First-principles data

| compound | symmetry | system | method | remark | result | lab value |
|---|---|---|---|---|---|---|
| orthorhombic intermetallic MnFe2Co | Immm | - | DFT-PBEsol | - | magnetic moment 1.9 μB per atom | - |
| orthorhombic tin zirconium titanium oxide (Sn2ZrTiO6) | Amm2 | - | DFT-PBE | - | lowest optical phonon at the zone centre (negative if imaginary) -74.59 cm⁻¹ | - |
| trigonal lithium indium ditelluride | P3m1 | - | DFT-PBEsol | - | lowest optical phonon at the zone centre (negative if imaginary) 22.78 cm⁻¹ | - |
| orthorhombic Ga4As3Bi | Pmm2 | -1.5% equibiaxial strain in (001) | DFT-PBEsol | - | density of states within about 0.2 eV of the Fermi level 0.026 states/eV per atom; energy relative to the unstrained cell 3.669 meV/atom; mean in-plane stress, positive in tension -1.523 GPa | - |
| tetragonal GeSi5N8 | I-4 | uniaxial strain ε = -1.5% along [110] | HSE06@PBE | - | calculated smallest direct gap 5.496 eV | - |
| Mg2AsBr | R3m | - | PBE+D3(BJ) | - | volume 28 Å³ per atom | - |
| BaCa2Sn3O9 | P4/mmm | - | DFT-PBE | - | density 5.785 g/cm³; mean distance to the nearest neighbour 2.205 Å; lattice constant a 4.096 Å; lattice constant c 12.28 Å; mean distance from the Ca site to its 12 nearest neighbours 2.869 Å | - |
| Be2Cd2SeTe3 | R3m | - | DFT-PBE | - | formation energy -0.4 eV per atom | - |
| B11 TiCu | - | uniaxial strain ε = -3% along [001] | DFT-PBE | - | density of states within about 0.2 eV of the Fermi level 0.594 states/eV per atom; mean Fermi velocity 3.624 10⁵ m/s; energy relative to the unstrained cell 5.257 meV/atom; uniaxial stress, positive in tension -3.811 GPa | - |
| orthorhombic hafnium vanadium selenide (HfVSe4) | Cmmm | uniaxial strain ε = +2% along [100] | DFT-PBEsol | - | longest distance from Hf to its first shell of neighbours 2.717 Å; mean transverse strain -0.814 % | - |
| tetragonal dicobalt silicate | I-42m | - | DFT (LDA) | - | density of states within about 0.2 eV of the Fermi level 0.622 states/eV per atom; spin polarisation near the Fermi level -99.98 %; largest spin moment on one atom 2.496 μB | Co2SiO4 (olivine, Pnma): ordered moment = 3.37 μB (single crystal, for Co, 2.5 K, Co2 site (x,1/4,z), total moment, single-crystal neutron diffraction) |
| monoclinic Li2MnO3 | - | uniaxial strain ε = +1.6% along [010] | DFT (LDA) | - | largest spin moment on one atom 2.523 μB; energy relative to the unstrained cell 1.470 meV/atom; uniaxial stress, positive in tension 4.177 GPa | unstrained Li2MnO3 (C2/m): ordered moment = 2.296 μB (single crystal, for Mn, 10 K, single-crystal neutron diffraction) |
| cubic zinc monoxide | Fm-3m | at the lattice parameters of NiO | rigid-ion Morse (force field) | - | longitudinal speed of sound in a polycrystal 6.582 km/s; transverse speed of sound in a polycrystal 3.820 km/s; elastic Debye temperature 602.5 K | unstrained ZnO (P63mc): longitudinal speed of sound = 6350 m/s, Debye temperature = 415 K; unstrained ZnO (wurtzite, P63mc): transverse speed of sound = 2945 m/s |
| orthorhombic hafnium zirconium selenide (HfZr3Se8) | Cmmm | - | DFT-PBEsol | - | formation energy -1.0 eV per atom | - |
| tetragonal zirconium hafnium nitride (ZrHf4N5) | I4/m | - | MACE-MPA-0 (machine-learned potential) | - | formation energy -1.8 eV per atom | - |
| NbPO5 | P4/nmm | - | MACE-MPA-0 (machine-learned potential) | - | formation energy -2.6 eV per atom | - |
| tetragonal Cd2SSe | P-4m2 | - | DFT-PBE | - | bulk modulus 49 GPa | - |
| orthorhombic niobia | Cmmm | - | DFT-r2SCAN | - | hole mass (harmonic mean over directions) 2.014 m_e | - |
| tetragonal magnesium lanthanum scandium oxide (MgLaScO4) | I4mm | at the lattice parameters of MgLaLuO4 | DFT-PBE | - | electron effective mass 0.71 electron masses | - |
| WReS3Se | P3m1 | - | DFT-r2SCAN | - | density of states within about 0.2 eV of the Fermi level 0.346 states/eV per atom; spin polarisation near the Fermi level 68.12 %; largest spin moment on one atom 0.769 μB | - |
| rhombohedral In6GaSbAs6 | R3m | at 1.5 GPa | DFT-PBEsol | - | volume 28 Å³ per atom | - |
| hcp zinc metal | P63/mmc | - | CHGNet 0.3.0 (machine-learned potential) | - | shear modulus (Hill average) 12.65 GPa; Young's modulus (Hill average) 35.54 GPa; elastic constant C11 88.22 GPa; elastic constant C12 67.08 GPa; elastic constant C13 47.69 GPa; elastic constant C33 70.55 GPa | shear modulus = 41.9 GPa (hcp, polycrystal, 293 K), Young's modulus = 97 GPa (hcp, commercial purity), C11 = 161 GPa (hexagonal, single crystal, 298 K, adiabatic), C12 = 36.4 GPa (single crystal, 300 K), C13 = 48.2 GPa (single crystal), C33 = 61 GPa (single crystal, 298 K, adiabatic) |
| trigonal intermetallic CoPdNi | P3m1 | - | DFT-PBEsol | - | density of states within about 0.2 eV of the Fermi level 1.197 states/eV per atom; mean Fermi velocity 3.066 10⁵ m/s; spin polarisation near the Fermi level -71.36 %; largest spin moment on one atom 1.805 μB | - |
| orthorhombic intermetallic CuIn4 | Ccce | - | MACE-MPA-0 (machine-learned potential) | - | shear modulus (Hill average) 8.60 GPa; Young's modulus (Hill average) 24.16 GPa; Poisson's ratio (Hill average) 0.404; longitudinal speed of sound in a polycrystal 2.710 km/s; transverse speed of sound in a polycrystal 1.087 km/s; elastic Debye temperature 127.3 K | - |
| Hf2SnO6 | Immm | - | DFT-r2SCAN | - | lowest optical phonon at the zone centre (negative if imaginary) -186.6 cm⁻¹ | - |
| HTT La2NiO4 | - | at 2 GPa | revPBE | - | density of states within about 0.2 eV of the Fermi level 0.414 states/eV per atom; spin polarisation near the Fermi level -76.02 %; largest spin moment on one atom 0.910 μB | La2NiO4 (P42/ncm) at ambient pressure: ordered moment = 1.7 μB (for Ni, roughly) |
| Ge2SSe | - | freestanding sheet, under an in-plane biaxial strain of +2.4% | PET-OMat-S (machine-learned potential) | - | energy relative to the unstrained cell 6.378 meV/atom; mean in-plane stress, positive in tension 0.926 N/m | - |
| matlockite-type SrFBr | P4/nmm | -3% uniaxial strain along [110], other dimensions held | DFT-PBEsol | - | calculated band gap 4.9 eV | - |
| hexagonal In2SeS | P-6m2 | - | revPBE+D3(BJ) | - | formation energy -0.5 eV per atom | - |
| CaZn2NSb | Pmmm | at 1.5 GPa | revTPSS | - | density of states within about 0.2 eV of the Fermi level 0.279 states/eV per atom | - |
| tetragonal gallium aluminum phosphide (GaAl6P7) | I-4m2 | - | DFT-PBEsol | - | density 2.605 g/cm³; mean distance to the nearest neighbour 2.367 Å; lattice constant a 3.867 Å; lattice constant c 38.24 Å; mean distance from the P site to its 4 nearest neighbours 2.367 Å | - |
| trigonal HfSSe | P3m1 | shear strain of +3% between the [0001] and [1-100] directions | PBE+D3(BJ) | without LO-TO splitting | highest zone-center phonon 304 cm⁻¹ | - |